DFT results

trigonal TiTaCSn [P3m1, No. 156] by PBE (remark: doubtful: it includes the strain energy of another functional's geometry) -> enthalpy of formation 0.59 eV per atom
monoclinic ordered CdS0.125Se0.875 [Pm, No. 6], +3% shear deformation between [100] and [010] by LDA -> reciprocal of the direction-averaged inverse hole effective mass 0.160 m₀, energy difference ΔE with respect to the unstrained lattice 1.113 meV per atom, stress in shear 0.440 GPa
FePt3 [P4/mmm], +0.5% biaxial strain in the (001) plane by SevenNet-l3i5 (machine-learned potential) -> energy difference ΔE with respect to the unstrained lattice 0.772 meV per atom, average in-plane normal stress (+ tensile, − compressive) 1.634 GPa
monoclinic CdSnCu2S4 [C2, No. 5] by HSE06 -> calculated VBM–CBM gap 0.00 eV; vs measured: CdSnCu2S4 (stannite, I-42m): band gap = 1.24 eV (300 K, direct, average or recommended value)
δ-tungsten mononitride, uniaxial strain ∥ [11-20]: +1.5% by PBE -> mean transverse normal strain -0.359 %
monoclinic Ge11Si3 [Cm, No. 8] by PBE -> reciprocal of the direction-averaged inverse hole effective mass 0.083 m₀
CrNbSe4, sheet, +1.2% biaxial strain in its plane by PBEsol -> average nearest-neighbor distance 2.494 Å, separation of the outermost nuclei along the surface normal 3.225 Å, minimum first-shell distance around Cr 2.477 Å, largest Cr–ligand distance in the first coordination shell 2.490 Å
monoclinic Sc3Zn2InO8 [Cm, No. 8], biaxial ε∥ = +1.5%, (010) plane by PBE -> reciprocal of the direction-averaged inverse hole effective mass 1.260 m₀, energy difference ΔE with respect to the unstrained lattice 3.410 meV per atom, average in-plane normal stress (+ tensile, − compressive) 3.036 GPa
orthorhombic Ga2AlAs2Sb [Imm2, No. 44], uniaxial strain ∥ [100]: +0.75% by PBE0@PBE -> calculated minimum vertical band gap 1.690 eV
spinel trisilicon tetranitride, external pressure of 8 GPa by PBE+D4 -> cell volume per atom 8.1 Å3/atom; vs measured: Si3N4 (P63/m) at ambient pressure: volume = 10.39 Å³/atom (200 K, diffraction)
CaSbSe3 [R-3] by PET-OMAD-S+D3(BJ) (machine-learned potential) -> min. optical phonon freq. at Γ (imag. as negative) 40.45 cm^-1
tetragonal Fe2YSi2 [I4/mmm, No. 139] by PBE -> cell volume per atom 15.0 Å3/atom
trigonal TaCrN2 [P-3m1, No. 164] by LDA -> electronic density of states near the Fermi level (within about 0.2 eV) 0.599 states/eV per atom, ⟨vF⟩ 3.643 10⁵ m/s, largest local magnetic moment (spin contribution) 0.000 Bohr magnetons
C40 chromium disilicide [P6_222, No. 180], uniaxial strain ∥ [0001]: +3% by SevenNet-0 (machine-learned potential) (remark: without LO-TO splitting) -> highest Γ-point phonon frequency 333 cm^-1; vs measured: CrSi2 (P6222): highest zone-centre phonon = 456 cm⁻¹ (the highest Raman-active mode, at 295 K, by Raman spectroscopy, on a single crystal)
tetragonal Ti2Ta2NbCo5 [P4/mmm, No. 123], biaxial ε∥ = +3%, (110) plane by PBEsol -> cell volume per atom 13.4 Å3/atom
trigonal Ga2AlPAs2 [P3m1, No. 156], biaxial ε∥ = +1.5%, (11-20) plane by HSE06@PBE -> calculated minimum vertical band gap 1.591 eV
monoclinic GeBi2S2Te2 [Cm, No. 8] by PBEsol (remark: doubtful: the gap is so narrow that the bands may be inverted) -> electron band mass 0.17 m₀
orthorhombic ruthenium diboride, +2.4% biaxial (001) strain at constant perpendicular cell length by r2SCAN -> average nearest-neighbor distance 1.976 Å, minimum first-shell distance around Ru 2.164 Å, largest Ru–ligand distance in the first coordination shell 2.291 Å
hexagonal Na2VGe3O9 [P6_3/m, No. 176] by r2SCAN -> largest local magnetic moment (spin contribution) 0.990 Bohr magnetons
ZnO (zinc(II) oxide), uniaxial strain ∥ [0001]: +0.5% by GW (G₀W₀@LDA) -> calculated VBM–CBM gap 2.18 eV; vs measured: unstrained ZnO (wurtzite, P63mc): band gap = 3.37 eV (bulk)
cubic KNbH3 [Pm-3m, No. 221] by r2SCAN (remark: doubtful: it includes the strain energy of another functional's geometry) -> enthalpy of formation 0.19 eV per atom
rhombohedral ordered Mg0.2Zn0.8S [R3m, No. 160], biaxial ε∥ = -1.5%, (0001) plane by PBEsol -> reciprocal of the direction-averaged inverse hole effective mass 0.468 m₀, energy difference ΔE with respect to the unstrained lattice 4.417 meV per atom, average in-plane normal stress (+ tensile, − compressive) -2.261 GPa
WMoS2Se2 [P-6m2] by r2SCAN -> calculated minimum vertical band gap 1.268 eV; vs measured: WMoS2Se2 (alloy, P63/mmc): optical gap = 1.74 eV (nanostructure, UV-Vis absorbance)
rhombohedral Mg2CdCu3O6 [R32, No. 155] by MACE-MPA-0 (machine-learned potential) (remark: without LO-TO splitting) -> highest Γ-point phonon frequency 524 cm^-1
CaCdO2 [P4/mmm] by PW91 -> calculated VBM–CBM gap 0.00 eV; vs measured: Cd0.5Ca0.5O (alloy, Fm-3m): optical gap = 2.83 eV
tetragonal PbSnSSe [P4/mmm, No. 123], uniaxial strain ∥ [110]: +2% by PBE -> energy difference ΔE with respect to the unstrained lattice 3.732 meV per atom, uniaxial normal stress (compression negative) 2.121 GPa
hexagonal Sn3As4 [P6_3/m, No. 176] by PET-OMat-S (machine-learned potential) -> elastic stiffness constant C44 8.64 GPa
tetragonal Ru4Pt2NiAl7 [P4mm, No. 99], external pressure of 12 GPa by r2SCAN -> cell volume per atom 12.7 Å3/atom
monoclinic PbHg5S2Se4 [Cm, No. 8], at the lattice parameters of PbCd5S2Se4 by r²SCAN+rVV10 -> calculated minimum vertical band gap 0.462 eV
trigonal BiNbTe2 [P-3m1, No. 164] by PET-OMAD-S (machine-learned potential) -> enthalpy of formation -0.19 eV per atom
tetragonal SrFeCO2 [P4/mmm, No. 123] by r²SCAN+rVV10 -> electronic density of states near the Fermi level (within about 0.2 eV) 0.226 states/eV per atom, spin polarisation of the electronic states near the Fermi level 15.44 %, largest local magnetic moment (spin contribution) 2.883 Bohr magnetons
monoclinic SnGeGaSb3S8 [Pm, No. 6] by r2SCAN (remark: doubtful: it includes the strain energy of another functional's geometry) -> enthalpy of formation -0.23 eV per atom